Task: estimate the BEEF-vdW result for MgZr4Ag (space group P4/mmm, #123).
Answer: volume 22 Å³/atom

Task: estimate the r²SCAN result for 3R-CuAlO2 ((10-10) plane strained biaxially by +3%).
Answer: ε(0) 10
As measured, unstrained CuAlO2 (R-3m) has a static permittivity of 9.3 (single crystal, in the basal plane, infrared reflectance and fringe fit).

Task: estimate the r²SCAN+D3(BJ) result for Sr2PdPt (space group R3m).
Answer: volume 33 Å³/atom

Q: What does r²SCAN give for Sr2Pb3GeSb3As (space group Cm, #8)?
A: The Ge–neighbour distance averaged over the 6 closest atoms is 3.164 Å and the Pb–neighbour distance averaged over the 6 closest atoms is 3.281 Å.

Q: What does GGA-PBEsol give for β-Sn?
A: The electronic density of states near the Fermi level (within about 0.2 eV) is 0.468 states/eV per atom and the mean Fermi velocity ⟨vF⟩ is 12.80 10⁵ m/s.

Task: estimate the TASK result for Ba2SbH (space group P4/nmm, #129).
Answer: theoretical energy gap 1.7 eV

Q: What does BEEF-vdW give for CsCl-type InLa (space group Pm-3m)?
A: The volume is 32 Å³/atom.

Q: What does DFT-LDA give for Al2B4As5P (space group Cm, #8) (remark: doubtful: it includes the strain energy of another functional's geometry)?
A: The formation energy per atom is 0.0 eV/atom.